First-principles data

compound; space group; system; method; remark; result; measured
LaC6; No. 194; -; LAK; doubtful: it includes the strain energy of another functional's geometry; energy of formation -0.22 eV per atom; -
MnCuSb; No. 119; +2.25% biaxial strain in the (110) plane, other dimensions held; DFT-PBEsol; -; "density of states within about 0.4 eV of the Fermi level 0.388 states/eV per atom; largest spin moment on one atom 3.813 μB; energy relative to the unstrained cell 9.120 meV/atom; mean in-plane stress, positive in tension 3.797 GPa"; unstrained MnCuSb (cubic half-Heusler, F-43m): ordered moment = 3.9 μB (for Mn)
Al2GaAs3; No. 156; -1.6% uniaxial strain along [1-100]; DFT (LDA); -; volume 22.2 Å³ per atom; -
ordered W0.75Mo0.25O3; No. 107; at 4 GPa; DFT (r2SCAN); doubtful; hole mass (harmonic mean over directions) 1.598 m_e; -
ordered Hf0.6Zr0.4O2; No. 166; +4.5% biaxial strain in the (10-10) plane, other dimensions held; DFT-PBEsol; -; calculated band gap 2.98 eV; -
Pt2AuAg; P2/m; +0.75% biaxial strain in the (001) plane; DFT-PBEsol; -; "density of states within about 0.2 eV of the Fermi level 0.516 states/eV per atom; energy relative to the unstrained cell 1.940 meV/atom; mean in-plane stress, positive in tension 2.538 GPa"; -
TiGeC2; P63mc; -; DFT (LDA); -; "density 4.913 g/cm³; mean distance to the nearest neighbour 1.985 Å; lattice constant a 3.235 Å; lattice constant c 10.78 Å; mean distance from the Ge site to its 4 nearest neighbours 1.977 Å"; -
TaNbMo2Se8; -; sheet; DFT-PBE; -; "lattice constant a 6.809 Å; lattice constant b 11.81 Å; mean distance to the nearest neighbour 2.567 Å; height between the outermost atoms 3.364 Å; shortest distance from Se to its first shell of neighbours 2.560 Å; longest distance from Se to its first shell of neighbours 2.608 Å"; -
Sc2In; P63/mmc; -2.4% biaxial strain in the (10-10) plane; DFT (r2SCAN); -; "density of states within about 0.2 eV of the Fermi level 1.253 states/eV per atom; energy relative to the unstrained cell 11.25 meV/atom; mean in-plane stress, positive in tension -3.389 GPa"; -
AgRbI2; No. 164; -; DFT-PBE; -; hole mass (harmonic mean over directions) 1.008 m_e; -
Mg2Zn2STe3; Pmm2; -; DFT-PBEsol; -; hole mass (harmonic mean over directions) 0.477 m_e; -
bcc Fe; -; +0.75% uniaxial strain along [110]; DFT (LDA); -; "density of states at the Fermi level 1.016 states/eV per atom; mean Fermi velocity 4.246 10⁵ m/s; spin polarisation near the Fermi level 33.38 %; largest spin moment on one atom 1.925 μB; uniaxial stress, positive in tension 2.241 GPa"; unstrained Fe (Im-3m): ordered moment = 2.2 μB (for Fe, neutron scattering)